DFT results

1. (0001)-oriented ilmenite NiO3Ti surface, 4.6 Å thick film: PET-OMat-S (machine-learned potential) γ_surf 1.75 J/m^2
2. CoB (Pnma): PBEsol (remark: doubtful) D(E) averaged from about 0.2 eV below to about 0.2 eV above EF 0.173 states/eV per atom
3. GaS, neutral S-on-Ga antisite in a sheet, 36-atom cell: LDA (remark: doubtful) electron affinity (EA) 5.99 eV
4. InTe (P6_3/mmc, no. 194), free-standing 2D crystal, N = 2 layers: r2SCAN+rVV10 hole conductivity effective mass (directional harmonic mean) 2.002 m0
5. (001)-oriented C49 Si2Zr surface, 7.4 Å thick film: LDA work function Φ 4.53 eV [experiment: Si2Zr (Cmcm): work function 3.95 eV]
6. In2AlNAs2 (Imm2), (100) surface, 7.7 Å film: r2SCAN electron affinity (EA) 4.64 eV
7. wurtzite CdS (P6_3mc, no. 186): PBE cell volume per atom 26.0 Å³ per atom [experiment: volume 25.12 Å³/atom (diffraction)]
8. CNTi2 (Pmm2, no. 25): r2SCAN (remark: doubtful) D(E) averaged from about 0.4 eV below to about 0.4 eV above EF 0.593 states/eV per atom